trigonal NaLiTa<sub>2</sub>S<sub>4</sub> (sodium lithium tantalum sulfide) in P-3m1, trigonal
functional: optB88-vdW
volume: 17 Å³/atom

orthorhombic TiTaPd<sub>2</sub>Si<sub>2</sub> (titanium tantalum palladium silicide) in Amm2, orthorhombic
functional: r2SCAN
remark: without LO-TO splitting
highest zone-center phonon: 321 cm-1

WTiMo2Te8 in Pmm2, at 1.5 GPa
functional: r²SCAN+rVV10
lowest optical phonon at the zone centre (negative if imaginary): 28.14 cm⁻¹

NbWS2Te2 in P3m1
functional: rVV10
lowest optical phonon at the zone centre (negative if imaginary): 19.28 cm⁻¹

NaNiO2 in P21/c, +3% shear strain between [100] and [010]
functional: r²SCAN+rVV10
magnetic moment: 0.2 μB/atom

trigonal SnMo<sub>3</sub>Se<sub>2</sub>Te<sub>6</sub> in P3m1, trigonal
functional: HSE06
remark: doubtful: it includes the strain energy of another functional's geometry
formation energy: -0.3 eV/atom

monoclinic BaCd<sub>2</sub>C<sub>3</sub>N<sub>6</sub> in C2/m, monoclinic
functional: LDA
remark: doubtful: it includes the strain energy of another functional's geometry
formation energy: -0.3 eV/atom

L10 MnPt
functional: PBEsol
calculated band gap: 0.0 eV
measured: band gap 0 eV (metallic, no gap)

cubic FeIr<sub>7</sub> intermetallic in Fm-3m, cubic, at 5 GPa
functional: BEEF-vdW
remark: not the ground state
calculated band gap: 0.0 eV

tetragonal Nb<sub>4</sub>Si<sub>3</sub>GeTe<sub>4</sub> in I-42m, tetragonal
functional: LDA
density of states within about 0.4 eV of the Fermi level: 0.489 states/eV per atom

GaAlTe2 in Pnma
functional: PBEsol
volume: 28 Å³/atom

orthorhombic Sr<sub>2</sub>HfTe<sub>4</sub> (strontium hafnium telluride) in Pbam, orthorhombic
functional: r2SCAN
calculated smallest direct gap: 0.744 eV